Simulation summary

the titanium molybdenum nitride TiMo₃N₄ (space group P6̄m2, hexagonal) was studied in PBE, where its a equals 2.857 Å, its lattice parameter c equals 11.34 Å, its density equals 8.120 g/cc, its avg. NN distance rNN equals 2.151 Å, its shortest Ti nearest-neighbour distance equals 2.159 Å and its longest Ti–neighbour distance in the first coordination sphere equals 2.159 Å.
When CdSe (P63mc) is measured, the volume is 28.05 Å³/atom (diffraction). cubic cadmium selenide (space group F4̄3m, cubic) was studied in PET-OMat-S (machine-learned potential), where its cell volume per atom equals 29.9 Å³/atom.
Hf₄ZnSn intermetallic (space group C2/m, monoclinic) (-3% equibiaxial strain in (001)) was studied in PBEsol, where its longest Sn–neighbour distance in the first coordination sphere equals 3.537 Å and its (001) out-of-plane strain equals 3.882 %.
Within PBE, Re3MoO12 (space group P4/mmm) is found to have a cell volume per atom of 13.5 Å³/atom.
In the lab, unstrained NaH (Fm-3m) shows a volume of 14.53 Å³/atom (diffraction). NaH (space group Fm-3m) (-2.25% biaxial strain in the (001) plane) was studied in PBEsol, where its cell volume per atom equals 13.3 Å³/atom.
Mg₂Cd₂SSeTe₂ (space group Pmm2, orthorhombic) (-1% equibiaxial strain in (001)) was studied in r2SCAN, where its electron effective mass equals 0.18 m0.
Within PET-OMat-S (machine-learned potential), ScSi₂NbO₈ (space group I4̄m2, tetragonal) is found to have a cell volume per atom of 10.7 Å³/atom.
Within PBEsol, the hafnium vanadium oxide HfVO₄ (space group Pc, monoclinic) ((001) plane strained biaxially by +2%, remaining dimensions unchanged) is found to have a computed band gap Eg of 0.00 eV.
Within PBE+D3(BJ), Pt2S2SeTe (space group P3m1) is found to have a ΔEf of 0.03 eV per atom.
Fe₄Mn intermetallic (space group I4/mmm, tetragonal) was studied in MEAM (force field), where its isotropic shear modulus μ (Hill approximation) equals 79.59 GPa, its VRH-averaged elastic modulus E equals 205.3 GPa, its second-order elastic constant C11 equals 226.4 GPa, its second-order elastic constant C12 equals 131.6 GPa, its second-order elastic constant C13 equals 128.3 GPa and its second-order elastic constant C33 equals 234.8 GPa.
Cd₃BiPAs₂ (space group P6̄m2, hexagonal) was studied in PBEsol (remark: doubtful), where its near-Fermi-level density of states (DOS, window half-width ≈ 0.2 eV) equals 0.165 states/eV per atom.
Sn2SSe (space group Pmn21) was studied in LDA, where its computed lowest direct band-gap energy E_dir equals 0.720 eV.
scandium aluminate (ScAlO₃) (space group C2/m, monoclinic) was studied in PBE, where its mean Sc-site bond distance (CN = 4) equals 2.061 Å.
BaBrI (space group P3m1, trigonal) was studied in LDA, where its bulk elastic modulus equals 14 GPa.
Within MACE-MPA-0 (machine-learned potential), ZnIn₂SiO₆ (space group P6̄m2, hexagonal) is found to have an isotropic shear modulus μ (Hill approximation) of 31.20 GPa, a VRH-averaged elastic modulus E of 83.43 GPa, a second-order elastic constant C11 of 194.9 GPa, a second-order elastic constant C12 of 150.5 GPa, a second-order elastic constant C13 of 60.00 GPa and a second-order elastic constant C33 of 60.58 GPa.
Experiment gives unstrained SiC (4H, P63mc) an electron mass of 0.36 m_e (conductivity). Within GFN1-xTB (tight binding), 4H-silicon carbide (uniaxial [0001] strain of +3%, laterally clamped) is found to have an electron effective mass of 0.54 m0.
Experimentally, MgSiP2 (I-42d) has a volume of 20.65 Å³/atom (diffraction). magnesium silicon phosphide (MgSiP₂) (space group Pna2₁, orthorhombic) was studied in PET-OMAD-S (machine-learned potential), where its cell volume per atom equals 20.9 Å³/atom.
PbGeSSe (space group R3m, rhombohedral) was studied in vdW-DF-cx, where its bulk elastic modulus equals 58 GPa.
Within PBE+U, Cs₂Fe₂As₂O₉ (space group P1̄, triclinic) is found to have a largest on-site spin moment of 4.190 μB.
Experimentally, InAs (F-43m) has a shear modulus of 29.5 GPa (isotropic average of measured elastic constants) and a Young's modulus of 74 GPa. 2H-indium arsenide was studied in BLYP (remark: doubtful), where its isotropic shear modulus μ (Hill approximation) equals 22.26 GPa, its VRH-averaged elastic modulus E equals 55.91 GPa, its second-order elastic constant C11 equals 69.47 GPa, its second-order elastic constant C12 equals 27.21 GPa, its second-order elastic constant C13 equals 16.77 GPa and its second-order elastic constant C33 equals 83.27 GPa.
sinoite (disilicon dinitride oxide) (uniaxial strain ε = -1% along [001]) was studied in PET-OMat-S (machine-learned potential), where its ΔE vs. the undeformed cell equals 1.134 meV/atom and its uniaxial stress (+ tensile, − compressive) equals -3.033 GPa.
Within LDA+U, SrTi₂B₂O₇ (space group R32, rhombohedral) is found to have a net spin moment of 0.17 μ_B/atom.
Within r2SCAN+D4, AgAlNCl (space group R3m, rhombohedral) (remark: doubtful) is found to have a Fermi velocity averaged over the Fermi surface of 2.439 10⁵ m/s.
Within PBE, NbMo₃C₂N₂ (space group P3m1, trigonal) (+1.2% equibiaxial strain in (0001)) is found to have a cell volume per atom of 10.7 Å³/atom.